Computed values

r2SCAN run on Hf4N3 (R-3m, no. 166) (remark: the magnetic order is undecided) finished: magnetic moment per atom = 0.09 Bohr magnetons per atom
r2SCAN run on V4Cr5 (I4/mmm) finished: cell volume per atom = 12.7 Å3/atom
r2SCAN run on ordered MgGeAs1.5P0.5 (C2, no. 5) finished: cell volume per atom = 24.0 Å3/atom
the study of a defect (r2SCAN, against HSE06's band edges) run on B3 BeS, germanium dopant on a sulfur site (GeS) finished: ΔHf of the defect at EF = E_VBM + Eg/2 in its most favorable growth limit = 3.70 eV
HSE06 run on ordered PbHf0.5Zr0.5O3 (R3, no. 146) finished: calculated band gap = 4.10 eV
r2SCAN run on spinel LiTi2O4(100) surface, slab: large finished: r²SCAN adsorption energy of OH = -1.50 eV
r2SCAN run on Eu2IrH4 (I4/mmm) finished: cell volume per atom = 14.5 Å3/atom
HSE06 run on PbTe7S8O32 (P1, no. 1) finished: enthalpy of formation = -0.95 eV atom⁻¹
r2SCAN run on IrZnIn (Pmmm, no. 47) finished: magnetic moment per atom = 0.00 Bohr magnetons per atom
r2SCAN+rVV10 run on Ti5CuSb3 (P63/mcm), (10-10) surface finished: surface energy per unit area = 1.48 J/m²
r2SCAN+rVV10 run on SrPdIn4 (Cmcm) finished: cell volume per atom = 24.2 Å3/atom
DD-RSH-CAM with spin-orbit coupling run on ordered Ga0.5Al1.5O3 (R-3, no. 148) finished: calculated lowest direct band-to-band transition energy minus band gap in DD-RSH-CAM = 0.03 eV
r2SCAN run on Ca5Ge3O (I4/mcm, no. 140) finished: largest local moment = 0.13 μB, saturation magnetization = 0.00 T, abs(P(EF)) = 0.00 %, lowest energy among non-FM spin configurations, referenced to FM = -13 meV per magnetic atom
r2SCANh run on Cd8SnGe7P16 (I-4) finished: calculated band gap = 1.70 eV
r2SCAN+rVV10 run on Al4GeSb2Te (I-42m, no. 121) finished: ρ = 4.11 g/cm3, energy above the lowest-energy combination of other phases = 5 meV atom⁻¹, E_coh = 3.62 eV atom⁻¹
r2SCAN run on SrNb8O14 (Pbam, no. 55) finished: reaction energy for sulfidation by H2S = -0.07 eV per H₂S
HSE06 run on BaTe2O6 (Cmcm, no. 63) finished: calculated band gap = 3.42 eV
r2SCAN run on In2TeSe2 (R-3m, no. 166) finished: cell volume per atom = 28.3 Å3/atom
r2SCAN run on ordered ZnBeTe1.9375S0.0625(100) surface (Imm2, no. 44) finished: surface energy per unit area = 0.45 J/m²
the study of adsorption in BEEF-vdW (on RPBE's structures) run on L12 Pt3Al(111) surface finished: BEEF-vdW uncertainty in the adsorption energy of CO = 0.21 eV
r2SCAN run on eta′-Cu6Sn5(11-1) surface finished: surface energy per unit area = 0.91 J/m²
r2SCAN+rVV10 run on ordered Hf0.5Zr0.5O2(111) surface (P2_1, no. 4) finished: surface energy per unit area = 1.62 J/m²
r2SCAN run on Ni21Sn2B6 (Fm-3m) finished: minimum site-exchange energy of two unlike atoms = 1.59 eV
the study of a defect (r2SCAN, against HSE06's band edges) run on Cu2MoO4 (Fddd, no. 70), tin dopant on a molybdenum site (SnMo) finished: ΔHf of the defect at EF = E_VBM + Eg/2 in its most favorable growth limit = 2.50 eV
r2SCAN+rVV10 run on SiTeS (C2/m, no. 12) finished: energy gain upon hole self-trapping = 0.08 eV, depth of the hole polaron level = 0.58 eV
DD-RSH-CAM with spin-orbit coupling run on AgZn2InTe4 (I-42m, no. 121) finished: calculated band gap = 1.60 eV
PBEsol run on Cr3Si-type Mo3Sn(211) surface finished: surface energy per unit area = 2.47 J/m²
HSE06 run on CsCuTeS3 (P2_13, no. 198) finished: calculated direct gap Eg^dir = 2.79 eV, calculated fundamental gap including spin–orbit effects = 2.65 eV [lab value: CsCuTeS3 (cubic): band gap = 2.15 eV]
r2SCAN run on Sc8Sb4S3(01-12) surface (R-3m, no. 166) finished: surface energy per unit area = 0.55 J/m²
r2SCAN run on Ni2Pd4As3 (Amm2) finished: calculated band gap = 0.00 eV
r2SCAN run on fluorite-type ScH2 (Fm-3m) finished: cell volume per atom = 9.0 Å3/atom [lab value: volume = 9.12 Å³/atom (diffraction)]
r2SCAN run on WMnPt6 (P4/mmm, no. 123) finished: ρ = 19.27 g/cm3, energy above the lowest-energy combination of other phases = 11 meV atom⁻¹, E_coh = 6.06 eV atom⁻¹, N(EF) = 0.51 per eV per atom